Computed values

r2SCANh predicts that SNF in No. 114 (pressure: 1 GPa) has a calculated Eg (direct) of 4.750 eV and a median energy of optical transitions of 9.925 eV.
DFT (PBEsol) predicts that In4AlP3Sb2 in No. 44 (pressure: 4 GPa) has a calculated Eg (direct) of 0.290 eV.
HSE06 hybrid DFT predicts that AgSc2AlO5 in No. 156 has a calculated Eg (direct) of 1.472 eV and a median energy of optical transitions of 8.623 eV.
GW (G0W0 from r2SCAN) gives Na2MnSiSe4 in P-4 (+1% biaxial strain in the (100) plane) a calculated Eg (direct) of 3.176 eV.
r2SCAN meta-GGA predicts that LaAlO3 in Pm-3m (on the lattice of LaFeO3) has a calculated Eg (direct) of 4.037 eV. In the lab, unstrained LaAlO3 (rhombohedral perovskite, R-3c) shows a band gap of 5.5 eV (single crystal, 300 K, VUV optical absorption).
HSE06+D3 gives C7H4F2Se in P21/m a calculated Eg (direct) of 2.199 eV.
TASK gives MgPb3S3Se in R3m (+4.5% biaxial strain in the (0001) plane, other dimensions held) a calculated Eg (direct) of 1.942 eV.
HSE06 hybrid DFT predicts that Si3CS8 in No. 5 has a calculated Eg (direct) of 3.499 eV and a hole eff. mass (directional harmonic avg.) of 1.297 mₑ.
HSE06+D3(BJ) gives ruthenium tetroxide in No. 15 a calculated Eg (direct) of 3.570 eV.
HSE06 hybrid DFT predicts that Cs2AlH4F in No. 123 has a calculated Eg (direct) of 3.468 eV and a median energy of optical transitions of 10.44 eV.
HSE06 hybrid DFT gives H-type La2Si2O7 in P-1 a calculated Eg (direct) of 6.865 eV.
sX-LDA gives Sn2GeS6 in No. 164 (same cell size and shape as Sn2GeSe6) a calculated Eg (direct) of 1.001 eV.
PBEsol+D3(BJ) gives In2Ga2GeO8 in No. 12 (ε_biax = -3% in the (001) plane) a calculated Eg (direct) of 1.877 eV.
vdW-DF2 gives LaClAt2 in No. 160 a calculated Eg (direct) of 1.536 eV.
DD-r2SCANH predicts that C6H6N2O2Te in No. 2 (ε_biax = -1% in the (001) plane) has a calculated Eg (direct) of 4.191 eV.
r2SCAN meta-GGA gives Cd3MgSe4 in No. 160 a calculated Eg (direct) of 1.381 eV.
MS-PBEl predicts that Cu2CoAlO4 in No. 164 has a calculated Eg (direct) of 1.963 eV.
BEEF-vdW gives SrGa2PtO6 in No. 148 a calculated Eg (direct) of 2.619 eV.
DFT-LDA gives CdMg3S3Te in No. 160 a calculated Eg (direct) of 1.520 eV.
evGW@r2SCAN gives LiICl2 in P63/mmc a calculated Eg (direct) of 4.146 eV.
M05 predicts that C6H16I2N2Pd in No. 15 (pressure: 4 GPa) has a calculated Eg (direct) of 3.511 eV.
r2SCAN0 gives MgLa2HfO6 in No. 148 a calculated Eg (direct) of 7.557 eV.
rev-vdW-DF2 predicts that ScBi3Sb2Te9 in No. 156 (uniaxial [11-20] strain of -0.5%) has a calculated Eg (direct) of 0.314 eV.
RS-DDH predicts that orthorhombic perovskite potassium niobate (pressure: 10 GPa) has a calculated Eg (direct) of 4.182 eV.
HSE06+D3(BJ) gives C16H22Br6F2N2Sn in No. 2 (remark: doubtful: the cell isn't fully relaxed) a calculated Eg (direct) of 3.285 eV, a VRH shear modulus G of 3.47 GPa, a VRH Young's modulus of 9.38 GPa and a ν (Hill average) of 0.350. As measured, C16H22Br6F2N2Sn (P-1) has an optical gap of 2.58 eV.
HSEsol predicts that NaLaTi2O6 in P4/mmm (+0.8% uniaxial strain along [110]) has a calculated Eg (direct) of 3.596 eV.
PBEsol0 predicts that Cd2Hg2S3Se in No. 6 has a calculated Eg (direct) of 1.431 eV.
HISS predicts that C24H20O4 in No. 14 (pressure: 4 GPa) has a calculated Eg (direct) of 0.747 eV.
HSE06+D3(BJ) gives MgAl2HfO6 in P-3m1 a calculated Eg (direct) of 3.749 eV and a median energy of optical transitions of 12.53 eV.
evGW@r2SCAN predicts that C10H8BrN3O2 in P21/m (+2% biaxial strain in the (001) plane) has a calculated Eg (direct) of 5.843 eV.
r2SCAN+D3(BJ)+SOC predicts that S2As2O9 in No. 14 (pressure: 1.5 GPa) has a calculated Eg (direct) of 4.976 eV.
PBE0-1/3 gives cadmoselite (cadmium selenide) (+6.75% [11-20]/[0001] shear strain) a calculated Eg (direct) of 2.596 eV. As measured, unstrained CdSe (P63mc) has a band gap of 1.7 eV (300 K).